Simulation summary

Crystal & Symmetry & Case & Method & Remark & Result & lab value \\
\hline
Hf3Ti2Se10 & - & isolated sheet & WC & - & work function 5.3 eV & - \\
HfTa2TiSi2 & Pmc2_1, #26 & - & PBEsol & - & polycrystalline longitudinal elastic wave velocity v_l 5.661 km/s; isotropic aggregate V_S 3.385 km/s; θ_D from elastic constants 441.3 K & - \\
Sr2ZnGa3Al4 & P-4m2, #115 & neutral strontium vacancy, supercell of 40 atoms & r²SCAN & - & electronic density of states near the Fermi level (within about 0.4 eV) 0.271 states/eV per atom & - \\
Fe3Co2Pd & P4/mmm, #123 & - & r²SCAN & - & magnetic moment 2.2 μB/atom & - \\
AgBiCr2O8 & I-4, #82 & vanadium replacing chromium (site 1 of 2), 1 of 8 replaced & HSE06 & doubtful: it includes the strain energy of another functional's geometry & energy of substitution -1.5 eV & - \\
Ti2MoCoIr2Si3 & Amm2, #38 & - & r²SCAN & - & mean atomic volume 14 Å³ per atom & - \\
LaPdGeP & P4/nmm, #129 & (100) surface plane, 6.2 Å thick & HSE06 & - & calculated VBM–CBM gap 0.0 eV & - \\
wurtzite-derived Mg2PN3 & - & - & BLYP & - & calculated maximum bandgap in the neighbourhood of the Fermi energy 3.967 eV; calculated HOMO-LUMO energy gap ΔE_HL 3.967 eV & optical gap 5.0 eV (at an unstated temperature, by diffuse reflectance spectroscopy) \\